First-principles data

According to r2SCAN+rVV10, the (101) surface of SrAl4 (space group #139) has a work function of 3.01 eV. Measurements on SrAl4 (body-centred tetragonal, I4/mmm) find a work function of 3.05 eV (film, (001) face, UPS secondary electron cutoff). At the r2SCAN+rVV10 level, NiZrTe (space group #139) shows a magnetic moment per atom of 0.00 μB per atom. At the HSE level, Li4MgTe3 (space group Ibca) shows a calculated minimum direct band gap of 3.37 eV. At the r²SCAN level, the (0001) surface of PdGe2Te2Se2 (space group #166) shows a surface energy of 0.03 J m-2. At the r²SCAN level, WMoC2 (space group Imm2) shows a magnetic moment per atom of 0.00 μB per atom. According to r²SCAN, M'-LuTaO4 (space group P2/c) has a static dielectric constant κ of 18.1. Experimentally, LuTaO4 (P2/c) has a static permittivity of 16.2 (M'-type fergusonite, P2/a, ceramic, 300 K, infrared reflectivity fit). According to HSE, ThOSe (space group #129) has a calculated VBM–CBM gap of 1.57 eV. When it is measured, the band gap is 1.65 eV (single crystal, single-crystal optical absorption). According to r2SCAN+rVV10, Sr2AlH4I3 (space group Pc) has a ΔE_f of -1.00 eV atom⁻¹. According to GGA-PBE, copper–niobium alloy (Nb content: 0.15%, grain size: 120 nm, boundary type: Σ5(310)) has a solvent diffusion activation energy in the segregant-covered boundary of 1.41 eV and a segregation energy (E_segr) of -1.40 eV. At the r²SCAN level, TaSbAs (space group #129) shows a calculated VBM–CBM gap of 0.00 eV. According to GGA-PBE, CaLa3 (space group #221) has a ΔE_f of 0.07 eV atom⁻¹. At the r2SCAN ΔSCF with a full core hole level, H3CO–Si–O–Si(NH)–OCH3 dimers shows an O 1s core-level shift of 0.08 eV and a ΔBE(Si 2p, right atom) of 1.83 eV. According to r2SCAN+rVV10, the (100) surface of LuZrTe (space group #129) has a work function of 3.47 eV. According to r²SCAN, the (103) surface of AcMgSi (space group #129) has a surface energy of 0.88 J m-2. According to r²SCAN, Tl2Ca3O6 (space group #5) has a ΔE_f of -2.08 eV atom⁻¹. At the VASP (PBEsol) level, WS2 grown at 900 °C with anion share 0.85, incorporating 5% MoS2 and 10^20.46 niobium atoms per cm³ (remark: an upper limit) shows a log10 of the number of compensating elementary charges per cm³ of 12. According to r²SCAN, V4GaGe2Si (space group #140) has an average volume per atom of 13.9 Å3/atom. At the a learned potential level, Tb2Mg3Ni3 (space group #65) shows a MLIP-relaxed energy of the most stable alternative polymorph from a structure search relative to the MLIP-relaxed crystal of -47 meV/atom. At the r2SCAN+rVV10 level, the (101) surface of LiAuO2 (space group #98) (same facet, different termination) (remark: may be polar) shows a surface energy of 1.40 J m-2. At the VASP (HSE06 single points, Freysoldt) level, three-coordinated O vacancy next to Ti and Al dopants in HfO2 (Δμ(O) = −1.7 eV) shows a thermal ionisation energy of the first trapped electron of 2.33 eV, a U_eff of 1.29 eV and a binding energy E_b of 1.71 eV. At the GGA-PBE level, Th8S7 (space group #225) shows a magnetic moment per atom of 0.00 μB per atom. According to rev-vdW-DF2, SnCl2F2 (space group I4/mmm) has a ΔE_f of -1.78 eV atom⁻¹. At the r²SCAN level, SnBO3 (space group #148) shows a ΔE_f of -2.07 eV atom⁻¹. According to r²SCAN, CaScMg2Si2 (space group Pmn21) has a volumetric mass density of 2.52 g/cm^3, an energy above the lowest-energy combination of other phases of 94 meV/atom, an E_coh of 3.60 eV atom⁻¹ and a N(E_F) of 0.44 per eV per atom.